According to r2SCAN+rVV10, Ni3Cu3Si2 [Pmm2] has a calculated band gap of 0.00 eV.
At the SevenNet-0 (machine-learned potential) level, cubic Sb [Fm3̄m] shows a volume of 27.6 Å³/atom. Experiment gives it a volume of 24.49 Å³/atom (diffraction).
According to PBE0@PBE, orthorhombic GeS [Pnma] has a calculated smallest direct gap of 2.413 eV. In experiments on it, the smallest direct gap is 1.6 eV (single crystal, room-temperature absorption).
At the SevenNet-0 (machine-learned potential) level, orthorhombic YInSc₂N₄ [Cmmm] shows a volume of 12.7 Å³/atom.
At the GGA-PBE level, 2H-InAs (+1.5% biaxial strain in the (0001) plane) shows a lattice constant a of 4.422 Å, a lattice constant c of 7.102 Å, a density of 5.240 g/cm³, a mean distance to the nearest neighbour of 2.685 Å, a shortest distance from In to its first shell of neighbours of 2.685 Å and a longest distance from In to its first shell of neighbours of 2.696 Å. Experimentally, unstrained InAs (wurtzite, P63mc) has a = 4.274 Å. Experimentally, unstrained InAs (zincblende, F-43m) has a density of 5.667 g/cm³.
At the GGA-PBEsol level, Pb4TiRuTa2O12 [I4/mmm] shows a volume of 12.7 Å³/atom.
According to GGA-PBE, monoclinic PdCoSi₂ [P2₁] (+3% uniaxial strain along [010]) has a density of states within about 0.2 eV of the Fermi level of 0.423 states/eV per atom.
According to GGA-PBEsol, tetragonal WGeSi [I4mm] (at 12 GPa) (remark: without LO-TO splitting) has a highest zone-center phonon of 397 cm-1.
According to GGA-PBE, HgZnGaP2 [P2/m] has a density of 6.789 g/cm³, a mean distance to the nearest neighbour of 2.552 Å, a lattice constant a of 5.289 Å, a lattice constant b of 3.494 Å, a lattice constant c of 5.444 Å and a β of the conventional cell of 104.8 °.
According to PET-OMat-S (machine-learned potential), hexagonal TaScSbP [P6̄m2] (-2.4% uniaxial strain along [1-100]) has a volume of 19.8 Å³/atom.
According to GGA-PBE, rock-salt SiC has a density of 3.996 g/cm³, a mean distance to the nearest neighbour of 2.027 Å, a lattice constant a of 4.054 Å and a shortest distance from Si to another atom of 2.027 Å. In the lab, SiC (α, P63mc) shows a density of 3220 kg/m³, or 3.22 g/cm³ (298 K).
At the HSE06@PBE level, t-HfO₂ (+3% biaxial strain in the (110) plane) shows a calculated smallest direct gap of 6.402 eV. Experimentally, unstrained HfO2 (monoclinic, P21/c) has a smallest direct gap of 5.61 eV (powder, 300 K, diffuse reflectance).